titanium [Im-3m] was studied in r2SCAN, where its cell volume per atom equals 17 Å³/atom. As measured, it has a volume of 17.68 Å³/atom (298 K, diffraction).
Within PET-OMat-S (machine-learned potential), RuCoPtSi6 [P-3m1] (P-3m1 order with 33% unlike pairs) is found to have a polycrystalline shear modulus in the Voigt-Reuss-Hill approximation of 37.59 GPa, a Young's modulus (Voigt–Reuss–Hill average) of 104.4 GPa, a maximum phonon frequency at Γ (simulation cell) of 357.5 cm-1, an energy difference ΔE with respect to the P3m1 ordered configuration of 2.980 meV/atom, a νH of 0.389 and a speed of sound (longitudinal, polycrystalline) of 5.622 km/s.
Within GFN1-xTB (tight binding), ordered Sn₀.₁₂₅Si₀.₃₇₅Ge₀.₅ [Pmm2] ((001) biaxial strain, ε = -1%) is found to have a strain energy Es of 1.595 meV/atom and a ⟨σ∥⟩ (tension positive) of -1.062 GPa.
MgO [Fm-3m] (+4.5% biaxial strain in the (111) plane) was studied in GW (G0W0@PBE), where its computed lowest direct bandgap equals 6.016 eV. When unstrained MgO (Fm-3m) is measured, the band gap is 7.83 eV.
Within PBEsol, NiZnGa₂ [P-3m1] (pressurized to 2 GPa) (remark: without LO-TO splitting) is found to have a highest phonon wavenumber at q = 0 (without LO–TO splitting) of 288 cm-1.
ordered Ta₀.₅Nb₀.₅C [P-6] ((0001) biaxial strain, ε = +2.4%) was studied in PBEsol, where its a-axis length equals 5.372 Å, its c-axis lattice parameter equals 5.888 Å, its calculated density equals 10.09 g cm⁻³, its average nearest-neighbor distance ⟨dNN⟩ equals 2.162 Å, its min. C–1NN distance equals 2.140 Å and its maximum first-shell C–neighbour separation r_max equals 2.220 Å.
ordered WSe₀.₅Te₁.₅ [P3m1] (under uniaxial strain of +1.2% in the [11-20] direction) was studied in GW (G0W0@PBE), where its computed Eg equals 1.0 eV.
Within PBE, Li₂TaPO₆ [R3] is found to have an enthalpy of formation of -2.3 eV per atom.
A sheet of TaS2 (+2% biaxial strain in its plane) was studied in PBE, where its WF equals 5.0 eV.
Within PBE, Pr₇Co₂Ga₃ [Cm] is found to have an a-axis length of 16.51 Å, a cell parameter along the b axis of 9.698 Å, a c-axis lattice parameter of 9.533 Å and a β (conventional cell) of 125.0 °.
Within rigid-ion Morse (force field), Zr₂GeSiO₈ [I-4] ((110) biaxial strain, ε = +1.5%) is found to have a cell volume per atom of 10 Å³/atom.
CoSe [P63/mmc] was studied in PET-OMat-S (machine-learned potential) (remark: without LO-TO splitting), where its highest phonon wavenumber at q = 0 (without LO–TO splitting) equals 226 cm-1.
Within PBE+rVV10L, fcc Fe [Fm-3m] is found to have a net magnetic moment μ of 1.0 Bohr magnetons per atom. When Fe (fcc, Fm-3m) is measured, the saturation moment per atom is 2.5 μB (film, metastable fcc, epitaxial, high-spin, lattice constant 3.65 A).
ordered PbSe₀.₄Te₀.₆ [R-3m] was studied in PBEsol, where its cell volume per atom equals 31 Å³/atom.
InSc2GaN4 [I-4m2] (+3% shear strain between [100] and [001]) was studied in PBE, where its conduction-band effective mass equals 0.26 m_e.
Within PBE+U, Rb₃KMn₂O₆ [P6₃/mcm] is found to have a computed gap between occupied and unoccupied bands at the sampled k-points (may overestimate the band gap, reported as 0 below 0.1 eV) of 0.70 eV.
o-hafnia [Pca2₁] was studied in LDA, where its computed Eg equals 4.1 eV. In the lab, HfO2 (phase not stated) shows a band gap of 5.8 eV (approximate).
Within SevenNet-0 (machine-learned potential), Pb₃ZrSn₂O₉ [Cmmm] is found to have a cell volume per atom of 14 Å³/atom.
MgCdGa₄O₈ [F-43m] was studied in LDA, where its conduction-band effective mass equals 0.24 m_e.
rhombohedral BTO (under uniaxial strain of +2% in the [0001] direction) was studied in PBE, where its computed lowest direct bandgap equals 3.220 eV. Measurements on unstrained BaTiO3 (tetragonal, P4mm) find a smallest direct gap of 3.05 eV (single crystal, 298 K, from k^2 extrapolation, optical absorption edge).
Within PBE, Rb₂AgCrF₆ [Fm-3m] is found to have a cell volume per atom of 17 Å³/atom.
Within rigid-ion Morse (force field), MgCoO2 [P3m1] (remark: not the ground state) is found to have a lowest zone-center optical phonon frequency (negative if imaginary) of 89.04 cm-1.
ordered Ge₁.₅Si₁.₅N₄ [Imm2] ((100) biaxial strain, ε = +2.25%) was studied in r2SCAN, where its cell volume per atom equals 9 Å³/atom.
Within PBEsol, ordered Ge₀.₅Sn₀.₅O₂ [P6₃mc] (fixed GeTiO₄ cell) (remark: doubtful) is found to have a directionally averaged hole effective mass (harmonic mean) of 2.887 m_e.
NiAuSi₄ [P4/mmm] (pressurized to 6 GPa) was studied in PET-OMat-S (machine-learned potential), where its cell volume per atom equals 15 Å³/atom.
brookite (titanium dioxide) ((010) biaxial strain, ε = -0.8%) was studied in PET-MAD-S 1.6 (machine-learned potential), where its strain energy Es equals 1.102 meV/atom and its ⟨σ∥⟩ (tension positive) equals -2.066 GPa.
Within PBEsol, zinc blende gallium nitride [F-43m] is found to have a cell volume per atom of 12 Å³/atom. In the lab, GaN (P63mc) shows a volume of 11.52 Å³/atom (diffraction).
Within PBE, rhombohedral potassium niobate is found to have a cell volume per atom of 13 Å³/atom. Measurements on KNbO3 (P4mm) find a volume of 12.98 Å³/atom (diffraction).
Pb₃ZnSe₄ [P3m1] was studied in PET-OMAD-S (machine-learned potential), where its lowest zone-center optical phonon frequency (negative if imaginary) equals -31.55 cm-1.
InGaAlSb₃ [P3m1] ((0001) biaxial strain, ε = +1%) was studied in PET-OMat-S (machine-learned potential), where its strain energy Es equals 1.807 meV/atom and its ⟨σ∥⟩ (tension positive) equals 0.894 GPa.
InGaO₃ [Cm] ((001) biaxial strain, ε = +3.6%) was studied in PBE0@PBE, where its computed Eg equals 3.3 eV. Experiment gives unstrained InGaO3 (β-Ga2O3 type, C2/m) a band gap of 3.3 eV (approximate).
L10 NiPd was studied in WC, where its net magnetic moment μ equals 0.5 Bohr magnetons per atom.